Simulation summary

When YZnSn2 (P4/nmm) (+3.6% uniaxial strain along [100]) is calculated with GGA-PBEsol, the V/N is 22.7 Å³ per atom. We ran r²SCAN on MoPt3NiSi7 (Pmm2) and found that its V/N is 15.5 Å³ per atom. When titanium triselenide (TiSe3) (Cmcm) (biaxial ε_∥ = -1.2%, (010) plane) is calculated with GFN1-xTB (tight binding), the V/N is 18.4 Å³ per atom. When UV2 (Fd-3m) (+3% uniaxial strain along [001]) is calculated with r²SCAN, the V/N is 16.2 Å³ per atom. In experiments on Br (Cmce), the volume is 33.99 Å³/atom (250 K, diffraction). When bromine (Br) (Cmce) is calculated with rev-vdW-DF2, the V/N is 30.2 Å³ per atom. As measured, C4H7BrINS2 (Cc) has a volume of 14.56 Å³/atom (293 K, diffraction). We ran HSE on C4H7BrINS2 (Cc) and found that its V/N is 16.9 Å³ per atom. We ran GGA-PBEsol on Ta8Ni3Pt (I4_122) and found that its V/N is 15.8 Å³ per atom. As measured, HfB2 (P6/mmm) has a volume of 9.90 Å³/atom (diffraction). When AlB2-type hafnium diboride is calculated with GGA-PBEsol, the V/N is 9.7 Å³ per atom. We ran PET-OMat-S+D3(BJ) (machine-learned potential) on LuLiSSe (C2/m) and found that its V/N is 21.8 Å³ per atom. We ran GGA-PBEsol on CoNiRhSe4 (Cm) and found that its V/N is 16.3 Å³ per atom. When La2PdAs2 (P63/mmc) is calculated with r²SCAN, the V/N is 25.4 Å³ per atom. We ran GGA-PBEsol on MgK2SiSe4 (I-42m) and found that its V/N is 31.0 Å³ per atom.